Computed values

When cotunnite (plumbous chloride) (Pnma) is calculated with DFT (PBEsol), the volume is 25.6 Å³ per atom. Experimentally, it has a volume of 25.91 Å³/atom (diffraction).
We ran HSE06 hybrid DFT on C6H18Cr2N12 (R-3) and found that its calculated band gap is 4.69 eV.
When WTiSn2Se8 (C2/m) is calculated with r2SCAN meta-GGA, the volume is 25.7 Å³ per atom.
We ran DFT (PBEsol) on dicobalt diphosphate (C2/m) (moments aligned in the same direction) and found that its net moment is 0.55 μB per atom.
When InSiGe2C3N (Pm) is calculated with r2SCAN+D3(BJ)-ATM, the mean electron mass is 0.36 electron masses.
When Sn2CuO3 (Pmmn) is calculated with DFT-LDA (remark: doubtful: it includes the strain energy of another functional's geometry), the energy of formation is -1.18 eV per atom.
When C4H8I4Sn (P-42_1c) (at p = 4.5 GPa) is calculated with CHGNet 0.3.0+D3(BJ) (machine-learned potential), the volume is 14.5 Å³ per atom. Experimentally, C4H8I4Sn (P-421c) at ambient pressure has a volume of 19.25 Å³/atom (298 K, diffraction).
We ran r2SCAN+D3(BJ) on CaLi4P2 (Cmmm) (remark: doubtful) and found that its lattice constant b is 14.99 Å.
When LaYO3 (Imma) is calculated with r2SCAN meta-GGA, the energy of formation is -3.80 eV per atom.
When Cu2HfSSe2 (C2/m) is calculated with HSE06 hybrid DFT, the calculated smallest direct gap is 1.705 eV.
We ran DFT (PBEsol) on Rh3Co2 (R-3m) and found that its volume is 12.5 Å³ per atom.
When VClBr3 (Pmn2_1) (at p = 0.5 GPa) is calculated with r2SCAN+D3(BJ), the volume is 30.5 Å³ per atom.
We ran DFT (PBEsol) on Hf2TiMo3C2 (P3m1) (in the unit cell of Hf2TiCr3C2) and found that its density of states within about 0.2 eV of the Fermi level is 0.884 states/eV per atom.
We ran EV93 on wadsleyite (dimagnesium silicate) (Imma) and found that its onset of strong absorption (10 per μm) is 6.926 eV, its reflectance at 589 nm is 6.613 %, its refractive index at 589 nm is 1.692, its extinction coefficient at 589 nm is 0.000, its refractive index at 193 nm is 1.937 and its extinction coefficient at 193 nm is 0.093. When it is measured, the refractive index is 1.702 (beta, mean index of birefringent phase).
We ran r2SCAN0 on FrK2AgAu2Sb2 (C2/m) and found that its onset of strong absorption (10 per μm) is 2.820 eV, its reflectance at 589 nm is 26.10 %, its refractive index at 589 nm is 3.089, its extinction coefficient at 589 nm is 0.004, its refractive index at 193 nm is 1.236 and its extinction coefficient at 193 nm is 1.541.
We ran r2SCAN meta-GGA on Hf3Ir2PdZnIn2 (Amm2) and found that its energy of formation is -0.74 eV per atom.
We ran DFT (PBEsol) on Ba2PtNiZn6 (Fm-3m) and found that its volume is 21.7 Å³ per atom.
When Ga3Y4BN8 (P3m1) is calculated with HSE06 hybrid DFT, the calculated smallest direct gap is 1.512 eV.
We ran optB88-vdW on C4H9N5 (C2/c) (under biaxial strain of -1.5% in the (001) plane) and found that its mean electron mass is 5.59 electron masses.
When cesium hexafluorobromate(V) (R-3m) is calculated with r2SCAN meta-GGA, the energy of formation is -1.63 eV per atom.
We ran SevenNet-l3i5 (machine-learned potential) on NpIn3 (Pm-3m) and found that its highest zone-centre vibration of the computed cell is 98.08 cm⁻¹.
We ran DFT (PBEsol) on U2Hf (P6/mmm) and found that its density of states within about 0.2 eV of the Fermi level is 1.764 states/eV per atom, its mean Fermi velocity is 2.121 10⁵ m/s, its shear modulus (Hill average) is 104.1 GPa, its Young's modulus (Hill average) is 246.5 GPa, its elastic constant C11 is 264.9 GPa and its elastic constant C12 is 97.31 GPa.
When Zr4MoN5 (R-3m) is calculated with DFT (PBEsol), the volume is 11.4 Å³ per atom.
We ran DFT (PBEsol) on Mn2CoPd9 (P4/mmm) and found that its volume is 14.1 Å³ per atom.